Computed values

A neutral Po-on-Br antisite defect in orthorhombic ScPoBr [Pmmn] (cell size N_atoms = 24) was studied in r2SCAN+D3(BJ), where its calculated largest eigenvalue gap in the neighborhood of the Fermi level equals 0.275 eV and its calculated E_gap (HOMO-LUMO) equals 0.000 eV. Experimentally, undoped InGaZnO4 (R-3m) has a band gap of 3.27 eV (powder, optical gap). Within GGA-PBEsol, Ga-site Re in rhombohedral IGZO [R3m] (1/4 substitution) is found to have a calculated largest eigenvalue gap in the neighborhood of the Fermi level of 1.003 eV and a calculated E_gap (HOMO-LUMO) of 0.000 eV. Fr2CdTe2 [Ibam] was studied in HSE06, where its calculated largest eigenvalue gap in the neighborhood of the Fermi level equals 2.365 eV and its calculated E_gap (HOMO-LUMO) equals 2.365 eV. Se-site As (6-fold site) in monoclinic K2PbZrSe4 [P2/m] (1/16 substitution) was studied in r²SCAN, where its calculated largest eigenvalue gap in the neighborhood of the Fermi level equals 0.675 eV and its calculated E_gap (HOMO-LUMO) equals 0.000 eV. monoclinic Bi3InS6 [Cm] was studied in HSE06, where its calculated largest eigenvalue gap in the neighborhood of the Fermi level equals 1.483 eV and its calculated E_gap (HOMO-LUMO) equals 1.483 eV. In experiments on CuBS2 (I-42d), the optical gap is 3.61 eV (at an unstated temperature, by diffuse reflectance, on a powder). tetragonal CuBS2 [I-42d] was studied in HSE12s, where its calculated largest eigenvalue gap in the neighborhood of the Fermi level equals 2.860 eV and its calculated E_gap (HOMO-LUMO) equals 2.860 eV. monoclinic YSc5InN7 [Cm] was studied in r²SCAN, where its calculated largest eigenvalue gap in the neighborhood of the Fermi level equals 0.954 eV and its calculated E_gap (HOMO-LUMO) equals 0.954 eV. Neutral interstitial Au in tetragonal Cs2AuBr7 [I4/mmm] (cell size N_atoms = 30) was studied in TASK (remark: doubtful: the cell, or its vacuum, may be too small for this result), where its calculated largest eigenvalue gap in the neighborhood of the Fermi level equals 1.010 eV. N substituting for O (site 1 of 3) in Cd2Mn3O8 [C2/m] (1 in 16) was studied in DD-r2SCANH (remark: not the ground state; doubtful), where its calculated largest eigenvalue gap in the neighborhood of the Fermi level equals 1.351 eV, its calculated E_gap (HOMO-LUMO) equals 1.351 eV, its total magnetization of the cell equals 17 μ_B and its maximum atom-resolved spin moment equals 2.992 μ_B. In experiments on Bi2Se2Te (alloy, R-3m), the band gap is 0.25 eV (ARPES at 10-80 K). tetradymite-type Bi2Se2Te was studied in DD-RSH-CAM, where its calculated largest eigenvalue gap in the neighborhood of the Fermi level equals 1.082 eV and its calculated E_gap (HOMO-LUMO) equals 1.082 eV. Within rev-vdW-DF2, Zn-site Sb in rhombohedral ordered Zn0.5Cd0.5Te [R3m] (1/7 substitution) (remark: doubtful: a missing or small moment may come from starting with too little spin, or none) is found to have a calculated largest eigenvalue gap in the neighborhood of the Fermi level of 0.893 eV and a calculated E_gap (HOMO-LUMO) of 0.000 eV. Within MS-B86bl, a neutral Zn-site vacancy (site 2 of 3) in orthorhombic CdHg2Zn3Se6 [Pmm2] (cell size N_atoms = 24) is found to have a calculated largest eigenvalue gap in the neighborhood of the Fermi level of 0.496 eV and a calculated E_gap (HOMO-LUMO) of 0.000 eV. Neutral interstitial Se in orthorhombic Fr2PdSe2 [Immm] (cell size N_atoms = 40) was studied in HISS, where its calculated largest eigenvalue gap in the neighborhood of the Fermi level equals 2.076 eV and its calculated E_gap (HOMO-LUMO) equals 2.076 eV. Within HSE12, a two-dimensional (2D) nanosheet of ordered BiSbS1.5Te1.5 is found to have a calculated largest eigenvalue gap in the neighborhood of the Fermi level of 0.617 eV and a calculated E_gap (HOMO-LUMO) of 0.617 eV. Within GGA-PBEsol, a neutral Mn-on-Ca antisite defect in a sheet of Ca2MnI6 (cell size N_atoms = 36) is found to have a calculated largest eigenvalue gap in the neighborhood of the Fermi level of 1.683 eV and a calculated E_gap (HOMO-LUMO) of 1.683 eV. tetragonal Y3Sc2InN6 [P4mm] was studied in RS-DDH, where its calculated largest eigenvalue gap in the neighborhood of the Fermi level equals 1.074 eV and its calculated E_gap (HOMO-LUMO) equals 1.074 eV.